We ran r2SCAN+rVV10 on stannite-type Cu2HgGeS4 and found that its atomic volume is 20 Å³ per atom. Experiment gives Cu2HgGeS4 (I-42m) a volume of 19.84 Å³/atom (diffraction).
We ran r2SCAN+SOC on Cu3VS3Se (R3m) and found that its atomic volume is 20 Å³ per atom.
When BaIn2PbO6 (R-3) is calculated with MACE-MPA-0 (machine-learned potential), the atomic volume is 18 Å³ per atom.
We ran PBEsol on In2Al2N3P (Cm) (+1% uniaxial strain along [001]) and found that its atomic volume is 15 Å³ per atom.
We ran PBEsol+D3(BJ) on Li2HgI4 (I-42m) (at 0.5 GPa) and found that its atomic volume is 32 Å³ per atom.
We ran LDA on MoP (P-6m2) (-1.5% biaxial strain in the (11-20) plane) and found that its atomic volume is 14 Å³ per atom. When unstrained MoP (P-6m2) is measured, the volume is 14.35 Å³/atom (diffraction).
When CaVMnP2 (I-4m2) is calculated with PBEsol, the atomic volume is 15 Å³ per atom.
When AlB2-type MnB2 (P6/mmm) ([1-100] axis strained uniaxially by -0.75%) is calculated with PBEsol, the atomic volume is 7 Å³ per atom. When unstrained MnB2 (P6/mmm) is measured, the volume is 7.93 Å³/atom (diffraction).
When NaAuF2 (R-3m) is calculated with PET-MAD-S 1.6 (machine-learned potential), the atomic volume is 15 Å³ per atom.
When LaScAg2F8 (I4/mmm) is calculated with BLYP, the atomic volume is 15 Å³ per atom.
When LaNi2Sn (R-3m) is calculated with PBEsol, the atomic volume is 20 Å³ per atom.
We ran HSE03 on Rb2CrF5 (P4/mmm) (+3% biaxial strain in the (001) plane) and found that its atomic volume is 20 Å³ per atom. Experimentally, unstrained Rb2CrF5 (Pnma) has a volume of 16.11 Å³/atom (diffraction).
We ran r2SCAN on Sc3InGa2N6 (Pmmm) and found that its atomic volume is 11 Å³ per atom.
When Zr3Cu4Ga2 (P-62m) is calculated with LDA, the atomic volume is 15 Å³ per atom.
We ran PBEsol on AuAg (R-3m) and found that its atomic volume is 17 Å³ per atom.
We ran PBEsol on AlBN2 (P3m1) (pressurized to 5 GPa) and found that its atomic volume is 8 Å³ per atom.
We ran PBEsol on SnGeO4 (Pmmm) (+1.5% uniaxial strain along [100]) and found that its atomic volume is 11 Å³ per atom.
We ran PET-OMat-S (machine-learned potential) on ordered In0.8Al0.2P (I-4) and found that its atomic volume is 25 Å³ per atom.
We ran Stillinger-Weber (force field) on wurtzite CdSe (P63mc) (at 2 GPa) and found that its atomic volume is 27 Å³ per atom. Experiment gives CdSe (P63mc) at ambient pressure a volume of 28.05 Å³/atom (diffraction).
We ran r2SCAN on Rb2LiSb (Cmcm) and found that its atomic volume is 40 Å³ per atom.
We ran optB88-vdW on Ge2Sn4Se5Te (P3m1) ((11-20) in-plane biaxial strain of -1.5%) and found that its atomic volume is 27 Å³ per atom.
We ran PET-MAD-S 1.6 (machine-learned potential) on BaSrPt2Ge6 (Amm2) (-1% uniaxial strain along [001]) and found that its atomic volume is 21 Å³ per atom.
We ran r2SCAN on Sr2HgO2Cl2 (C2/m) (-1% biaxial strain in the (001) plane) and found that its atomic volume is 22 Å³ per atom.
We ran PBEsol on NaN3 (R-3m) and found that its atomic volume is 15 Å³ per atom.
When ordered Zn0.5Hg0.5O (C2/c) ((001) in-plane biaxial strain of -3%) is calculated with PBEsol, the atomic volume is 13 Å³ per atom.
When ordered Zn0.25Hg0.75Te (R3m) is calculated with Stillinger-Weber (force field), the atomic volume is 32 Å³ per atom.
When Sn4ZnPbS2Te4 (Cm) is calculated with PET-OMat-S (machine-learned potential), the atomic volume is 32 Å³ per atom.
When marcasite-type RuN2 is calculated with LDA, the atomic volume is 9 Å³ per atom.
We ran PET-OMAD-S (machine-learned potential) on PdAg7 (Fm-3m) and found that its atomic volume is 16 Å³ per atom.
We ran r2SCAN on Cs2PbF2Cl2 (I4/mmm) and found that its atomic volume is 30 Å³ per atom.
We ran vdW-DF3-opt1 on SrBa2PbTeSe3 (Pm) and found that its atomic volume is 34 Å³ per atom.
We ran LDA on Rb2CaCl2I2 (I4/mmm) (pressurized to 3 GPa) and found that its atomic volume is 31 Å³ per atom.